Simulation summary

## rhombohedral ordered AlP0.25As0.75 in #160, at 4 GPa
DFT-r2SCAN results
remark: without LO-TO splitting
top optical phonon: 464 cm⁻¹

## tetragonal LaRh2PdB (lanthanum rhodium palladium boride) in #123
LAK results
density of states within about 0.4 eV of the Fermi level: 0.208 states/eV per atom

## rhombohedral SnGe4Se4Te in #160, +1.5% biaxial strain in the (0001) plane
SevenNet-l3i5 (machine-learned potential) results
energy relative to the unstrained cell: 2.185 meV/atom
mean in-plane stress, positive in tension: 0.913 GPa

## tetragonal Ag2TlPO4 in #121
mBJ results
hole mass (harmonic mean over directions): 1.868 m_e

## ZrHfZn4 in F-43m
DFT-PBEsol results
energy of formation: -0.27 eV per atom

## trigonal KRhO2 (potassium rhodium oxide) in #164
r2SCAN+D3(BJ)-ATM results
volume: 12.7 Å³ per atom

## trigonal CdSnSeO6 in #149
DFT-r2SCAN results
calculated band gap: 1.68 eV

## trigonal HfTi2Te6 (hafnium titanium telluride) in #162
MS-B86bl results
remark: doubtful: it includes the strain energy of another functional's geometry
energy of formation: -0.75 eV per atom

## Ni3Cu2Pt in C2/m
DFT-r2SCAN results
density: 11.74 g/cm³
mean distance to the nearest neighbour: 2.539 Å
lattice constant a: 4.414 Å
lattice constant b: 7.656 Å
lattice constant c: 4.414 Å
β of the conventional cell: 109.1 °

## tetragonal Sr2Ca2Bi2S (strontium calcium bismuth sulfide) in #139
AM05 results
lowest optical phonon at the zone centre (negative if imaginary): 48.45 cm⁻¹

## tetragonal Mg4ZnS4Te in #82
DFT-HSE06 results
calculated band gap: 3.71 eV

## CuAu-type In0.5Ga0.5P, -1% uniaxial strain along [001]
rVV10 results
volume: 23.7 Å³ per atom

## monoclinic Na2CaHfTe4 (sodium calcium hafnium telluride) in #10
MN15-L results
hole mass (harmonic mean over directions): 0.344 m_e

## Ag3AuSe2 in R-3c, on the lattice of Na3AuSe2
DFT-PBEsol results
lowest optical phonon at the zone centre (negative if imaginary): -32.95 cm⁻¹

## rhombohedral BiIn3S2Te4 in #160
DFT (LDA) results
density of states within about 0.2 eV of the Fermi level: 0.260 states/eV per atom

## Ti2NiAl3 in R-3m
DFT-PBEsol results
lowest optical phonon at the zone centre (negative if imaginary): 114.4 cm⁻¹

## 2H-WSe2, +4.5% shear strain between [1-100] and [11-20]
GFN1-xTB (tight binding) results
energy relative to the unstrained cell: 9.436 meV/atom
shear stress: 3.558 GPa

## orthorhombic ordered W0.5Mo0.5Si in #44
DFT-PBEsol results
resistivity at 300 K: 15.1 μΩ cm

## tetragonal Au2AgZn intermetallic in #123
DFT-PBEsol results
density of states within about 0.4 eV of the Fermi level: 0.279 states/eV per atom

## tetragonal CoFePt2 intermetallic in #119
DFT-PBEsol results
remark: not the ground state
energy of formation: -0.04 eV per atom

## Mg3BN3 in P4/mmm, at 12 GPa
r2SCANh results
volume: 9.8 Å³ per atom
lab value: Mg3BN3 (P63/mmc) at ambient pressure: volume = 12.46 Å³/atom (diffraction)

## trigonal Mg2Y2LuIn intermetallic in #164, -0.75% biaxial strain in the (0001) plane
r2SCAN+SOC results
density of states within about 0.2 eV of the Fermi level: 0.713 states/eV per atom
energy relative to the unstrained cell: 1.295 meV/atom
mean in-plane stress, positive in tension: -1.087 GPa

## hexagonal Cd2PbS3 (cadmium lead sulfide) in #186
DFT-PBEsol results
calculated band gap: 1.42 eV

## tetragonal ordered Ga0.2Al0.8As in #119
DFT-r2SCAN results
remark: without LO-TO splitting
top optical phonon: 396 cm⁻¹

## rhombohedral ordered Ga1.5Al0.5O3 in #148
DFT-r2SCAN results
energy of formation: -2.34 eV per atom

## antiperovskite Ca3SnO in #221, -0.75% biaxial strain in the (111) plane
CHGNet 0.3.0 (machine-learned potential) results
volume: 22.8 Å³ per atom
lab value: unstrained Ca3SnO (Pm-3m): volume = 22.59 Å³/atom (diffraction)

## CaMn2Bi2 in P-3m1
SCAN results
remark: not the ground state; doubtful: it includes the strain energy of another functional's geometry
energy of formation: -0.28 eV per atom

## ScAlN2 in P4/mmm, -0.8% biaxial strain in the (001) plane
DFT-HSE06 results
calculated smallest direct gap: 1.779 eV

## hexagonal RbSrCO3F in #187, on the lattice of KSrCO3F
DFT-PBEsol results
remark: doubtful
hole mass (harmonic mean over directions): 1.800 m_e

## orthorhombic SiC in #44, +1.6% biaxial strain in the (100) plane
DFT-r2SCAN results
calculated smallest direct gap: 2.045 eV
lab value: unstrained SiC (cubic, F-43m): smallest direct gap = 6.0 eV (300 K)

## tetragonal ordered Hf0.5Ti0.5O2 in #141
DFT-HSE06 results
calculated smallest direct gap: 5.244 eV

## 3R-TaS2 in #160, -1% biaxial strain in the (0001) plane
r2SCAN+D3(BJ) results
density of states within about 0.2 eV of the Fermi level: 0.726 states/eV per atom
mean Fermi velocity: 2.774 10⁵ m/s
energy relative to the unstrained cell: 3.479 meV/atom
mean in-plane stress, positive in tension: -2.930 GPa